ZrAuGa2 [P4/mmm]; OFR2; atomic volume 17.1 Å3/atom
delta-Al3Ni2 [P-3m1], -3% uniaxial strain along [11-20]; mBEEF; atomic volume 13.2 Å3/atom
zinc-blende CdSe [F-43m], +2% uniaxial strain along [110]; DFT-r2SCAN; energy relative to the unstrained structure 1.405 meV per atom; uniaxial tensile stress (negative in compression) 0.846 GPa
LaZrZn6 [P-6m2]; DFT-PBEsol; E_f -0.22 eV atom⁻¹
Hf2AlC MAX phase [P63/mmc]; DFT-HSE06; calculated electronic band gap 0.00 eV
InAl2P3 [Immm]; PET-OMAD-S (machine-learned potential); atomic volume 17.4 Å3/atom
Pb2SnSTeSe [C2]; rev-vdW-DF2; highest Γ-point phonon frequency of the simulation cell 168.3 cm^-1
α-cadmium diphosphide, -0.5% uniaxial strain along [010]; PET-OMat-S+D3(BJ) (machine-learned potential); energy relative to the unstrained structure 0.091 meV per atom; uniaxial tensile stress (negative in compression) -0.260 GPa
zinc-blende indium bismuthide; PBEsol+D3(BJ); near-Fermi-level density of states (DOS, window half-width ≈ 0.4 eV) 0.139 states/eV per atom
PbCdSn2Se4 [P2/m]; MACE-MPA-0 (machine-learned potential); atomic volume 27.3 Å3/atom
Ga7P5As2 [R3m]; DFT-r2SCAN (remark: without LO-TO splitting); highest optical phonon frequency at Γ 387 cm^-1
AgSbF6 (silver hexafluoroantimonate) [R-3]; DFT-HSE06; atomic volume 19.6 Å3/atom; vs observed: AgSbF6 (Ia-3): volume = 14.70 Å³/atom (diffraction)